Simulation summary

V<sub>3</sub>Re<sub>4</sub>Al [I4/mmm, no. 139], (105) surface / DFT-r2SCAN / work function: 4.3 eV
DyPaO<sub>4</sub> [I4<sub>1</sub>/a, no. 88], (211) surface / DFT-r2SCAN / surface energy per unit area: 1.2 J/m^2
V<sub>3</sub>Ga<sub>2</sub>C<sub>2</sub> [P6<sub>3</sub>/mmc, no. 194] / DFT-r2SCAN / ΔE<sub>f</sub>: -0.5 eV atom⁻¹
BaSr3Te4 [Pm-3m] / the study of doping limits (r2SCAN, against HSE06's band edges) / Fermi-level limit for hole doping, measured upward from the top of the valence band: -0.19 eV / n-type pinning energy below the CBM: -1.20 eV / larger of the n-type and p-type doping limits: -0.19 eV
V<sub>2</sub>B<sub>5</sub> [P6/mmm, no. 191], (0001) surface / DFT-r2SCAN / work function: 6.5 eV
orthorhombic CaGe<sub>2</sub>O<sub>5</sub> / DFT-HSE06 / theoretical smallest direct band-gap energy E<sub>g</sub>,dir: 4.89 eV / crystallographic density D<sub>x</sub>: 5.07 g/cm^3 / formation energy ΔE<sub>cp</sub> relative to the most competing phases: 5 meV per atom [lab value: CaGe2O5 (phase not stated): density = 4.86 g/cm³]
CdIn35Bi35O [Pm], no spin / r2SCAN+rVV10 / ΔE<sub>f</sub>: 0.0 eV atom⁻¹
K<sub>8</sub>Hg<sub>2</sub>In<sub>5</sub>VTe<sub>16</sub> [Cmm2, no. 35] / r2SCAN+rVV10 (remark: the magnetic order is undecided) / net magnetic moment μ: 0.0 μ_B/atom
MnPtB [Cmcm], (010) surface / DFT-r2SCAN / work function: 4.3 eV
BaCaSiO4 [P3m1] / DFT-r2SCAN / crystallographic density D<sub>x</sub>: 4.39 g/cm^3 / formation energy ΔE<sub>cp</sub> relative to the most competing phases: 47 meV per atom / cohesive energy (E<sub>coh</sub>): 6.13 eV atom⁻¹
Hf<sub>5</sub>O<sub>9</sub>F<sub>2</sub> [P2<sub>1</sub>, no. 4] / DFT-r2SCAN / crystallographic density D<sub>x</sub>: 9.54 g/cm^3 / cohesive energy (E<sub>coh</sub>): 7.48 eV atom⁻¹
In<sub>4</sub>ZrS<sub>8</sub> [R3m, no. 160] / r2SCAN+rVV10 / crystallographic density D<sub>x</sub>: 4.41 g/cm^3 / formation energy ΔE<sub>cp</sub> relative to the most competing phases: 32 meV per atom / cohesive energy (E<sub>coh</sub>): 4.14 eV atom⁻¹
Al2Ti2Se4S3 [P-3m1] / vdW-DF3-opt2 / ΔE<sub>f</sub>: -1.1 eV atom⁻¹
Rb<sub>2</sub>Ge<sub>2</sub>Se<sub>5</sub> [Cm, no. 8] / r2SCAN+rVV10 / atomic volume: 34 Å³/atom
Fe<sub>4</sub>GeAs [P-62m, no. 189] / DFT-r2SCAN / net magnetic moment μ: 1.7 μ_B/atom
ordered Li<sub>3</sub>Mg<sub>0.5</sub>Cd<sub>1.5</sub>SbO<sub>6</sub> [P2, no. 3] / DFT-r2SCAN / net magnetic moment μ: 0.0 μ_B/atom
ZnIn<sub>2</sub>SnSb<sub>4</sub> [I-42m, no. 121] / r2SCAN+rVV10 / modulus of elasticity in shear: 24 GPa / E-modulus: 63 GPa
perovskite YTiO<sub>3</sub> / DFT-r2SCAN / net magnetic moment μ: 0.2 μ_B/atom [lab value: saturation moment per atom = 0.168 μB (orthorhombic GdFeO3-type perovskite, single crystal, 5 K, SQUID magnetometry)]
V17Fe3Sb16 [P2/m], no spin / DFT-r2SCAN / crystallographic density D<sub>x</sub>: 7.22 g/cm^3 / cohesive energy (E<sub>coh</sub>): 3.79 eV atom⁻¹ / density of states at the Fermi energy: 0.491 per eV per atom
Pb11In6SnTe12I6 [Cm] / r2SCAN+rVV10 / net magnetic moment μ: 0.0 μ_B/atom
ordered Mg<sub>0.75</sub>Cd<sub>0.25</sub>Te [I-42m, no. 121] / HSE06+D3 / theoretical band gap E<sub>g</sub>: 3.0 eV [lab value: Mg0.75Cd0.25Te (alloy, F-43m): band gap = 2.8 eV (film)]
Be<sub>12</sub>Hf<sub>13</sub>Te<sub>12</sub> [Pmmn, no. 59] / r2SCAN+rVV10 / compression modulus: 63 GPa
Sc4Hf9S24 [C2/m], (001) surface / r2SCAN+rVV10 / surface energy per unit area: 0.3 J/m^2
HfTa<sub>2</sub>WPbB<sub>4</sub> [Immm, no. 71] / DFT-r2SCAN / net magnetic moment μ: 0.0 μ_B/atom
orthorhombic K1 Mn1 O4 [Pnma], compare: mixture / RPBE against the same mixture relaxed again / RPBE energy relative to the mixture of competing phases: -276 meV per atom
Cd2Ta2O7 [Fd-3m] / DFT-HSE06 / ΔE<sub>f</sub>: -2.3 eV atom⁻¹
Zr3Ni3As4 [I-43d] / DFT-HSE06 / theoretical band gap E<sub>g</sub>: 1.1 eV
Ba<sub>6</sub>Bi<sub>4</sub>O [P4/mnc, no. 128] / r2SCAN+rVV10 / modulus of elasticity in shear: 19 GPa / E-modulus: 47 GPa
Hf<sub>5</sub>Ta<sub>2</sub>SnC<sub>6</sub>Sb [R3m, no. 160] / DFT-r2SCAN / atomic volume: 15 Å³/atom
ZnBePN<sub>3</sub> [Cc, no. 9] / r2SCAN+rVV10 / net magnetic moment μ: 0.0 μ_B/atom
ZnSiP2 [Pna21] / HSE06 with spin-orbit coupling where it matters, averaged at 300 K, over all directions / direction-averaged hole mass from HSE06: 0.54 m_0 [lab value: ZnSiP2 (I-42d): hole mass = 0.4 m_e (300 K, Hall effect)]
K2InGaTe4 [I-42m] / DFT-HSE06 / theoretical smallest direct band-gap energy E<sub>g</sub>,dir: 1.80 eV / theoretical E<sub>g</sub>^SOC: 1.37 eV